{"formula": "AgCuGa2Se4", "sg": "I-4", "case": "at 6 GPa", "xc": "GW (G0W0 from HSE06)", "calculated band-gap energy [eV]": 1.76}
{"formula": "cubic double perovskite strontium aluminum niobate", "case": "+1.5% axial strain in the [111] direction", "xc": "LDA (VWN)", "calculated band-gap energy [eV]": 2.94}
{"formula": "W3VCN", "sg": "Imm2", "case": "+3% biaxial strain in the (010) plane", "xc": "HSE12s", "calculated band-gap energy [eV]": 0.00}
{"formula": "Cd3Mg2Se5", "sg": "R3m", "case": "+3.6% shear strain between [1-100] and [11-20]", "xc": "HLE17", "calculated band-gap energy [eV]": 1.86}
{"formula": "KTe", "sg": "P63/mmc", "xc": "optPBE-vdW", "calculated band-gap energy [eV]": 0.63}
{"formula": "orthorhombic ordered ZnS0.4Se0.6", "sg": "#44", "case": "uniaxial [010] strain of +2.4%, laterally clamped", "xc": "r2SCAN50", "calculated band-gap energy [eV]": 5.09, "experimental value": "ZnS0.4Se0.6 (alloy, F-43m): band gap 2.83 eV (film, optical transmittance)"}
{"formula": "galena (lead(II) sulfide)", "xc": "HSE06 hybrid DFT", "calculated band-gap energy [eV]": 0.79, "experimental value": "band gap 0.41 eV (direct)"}
{"formula": "trigonal F6LiRu", "sg": "#149", "xc": "QSGW", "calculated band-gap energy [eV]": 6.70}
{"formula": "monoclinic ordered Hf0.5Zr0.5O2", "sg": "#7", "xc": "DSH+SOC", "calculated band-gap energy [eV]": 6.60}
{"formula": "rhombohedral GaIr3Y2", "sg": "#166", "xc": "DFT-LDA", "calculated band-gap energy [eV]": 0.00}
{"formula": "rhombohedral Al4S2SeTe", "sg": "#160", "case": "2 GPa", "xc": "evGW0@PBEsol", "calculated band-gap energy [eV]": 1.11}
{"formula": "zinc aluminate spinel", "sg": "#227", "case": "-2.25% axial strain in the [110] direction", "xc": "TPSSh", "calculated band-gap energy [eV]": 5.17}